Calculations on TlNi₃O₆(010) surface (C2/m) (d_slab = 12.7 Å) with r2SCAN yield a conduction band minimum below the vacuum level of 5.5 eV.

Calculations on Pd₄AuZn₅ (P4/mmm) with PET-OMat-S (machine-learned potential) (remark: without LO-TO splitting) yield a top zone-centre optical mode of 196 cm^-1.

With PBEsol, we obtain for PbFCl-type BaFI(100) surface (d_slab = 9.2 Å) a surface energy γ of 0.4 J/m^2.

With HSE06, we obtain for the (100) surface of RbMgAgTe2 (I-4m2) (11.2 Å film) an ionization energy of 4.3 eV.

With HSE06, we obtain for PdAu₂Sn₄(010) surface (C2/m) (d_slab = 10.4 Å) a N(E) within ~0.2 eV of E_F of 0.358 states/eV per atom.

Calculations on Sc₂TeSe(11-20) surface (P6₃/mmc) (d_slab = 7.8 Å) with HSE06 (remark: doubtful: it includes the strain energy of another functional's geometry) yield a surface energy γ of 0.8 J/m^2.

With r2SCAN, we obtain for TlCrOsO₆(11-20) surface (P312) (d_slab = 10.2 Å) (remark: doubtful: it includes the strain energy of another functional's geometry) a surface energy γ of 0.2 J/m^2.

With HSE06, we obtain for the (11-20) surface of PdGaO2 (R-3m) (8.8 Å film) (remark: doubtful: it includes the strain energy of another functional's geometry) a surface energy γ of 1.3 J/m^2.

With r2SCAN, we obtain for Ti₅V₃C₂N₂ (Cm) a lattice constant a of 6.938 Å, a lattice constant b of 6.841 Å and a lattice constant c of 6.021 Å.

With HSE06+D3(BJ), we obtain for a two-dimensional crystal of MoReS₄ (C2/m) (2-layer) a vacuum work function of 6.1 eV.

Calculations on AsNbO4 (Pc) with HISS yield a calculated largest spacing between adjacent energy levels near the Fermi level of 3.740 eV and a calculated E_LUMO − E_HOMO of 3.740 eV.

Calculations on the (110) surface of WCr (Pm-3m) (10.6 Å film) with HSE12 (remark: doubtful: it includes the strain energy of another functional's geometry) yield a surface energy γ of 4.1 J/m^2.

Calculations on a neutral Mg vacancy (site 4 of 5) in CaMg14Hf (P4/mmm) (32-atom cell) with HSE06 yield a N(E) within ~0.4 eV of E_F of 0.492 states/eV per atom.

Calculations on VMoCu₁₀ (C2/m) with r2SCAN (remark: doubtful) yield a reflectance R at λ = 589 nm of 59.35 %, a refractive index n (λ = 589 nm) of 3.515, an extinction coefficient at 589 nm of 3.769, a refractive index n (λ = 193 nm) of 1.466 and an extinction coefficient at 193 nm of 1.980.

With TASK, we obtain for a film, in (100) orientation, of K₂CdSiTe₄ (about 13 Å thick, orientation given in the ordered crystal's axes, with selenium in place of the outermost tellurium) an ionization energy of 5.4 eV.

Calculations on A15 Nb3Ge (Pm-3n) with PET-OMat-S (machine-learned potential) yield a cell volume per atom of 17 Å³/atom. When Nb3Ge (Pm-3n) is measured, the volume is 17.25 Å³/atom (diffraction).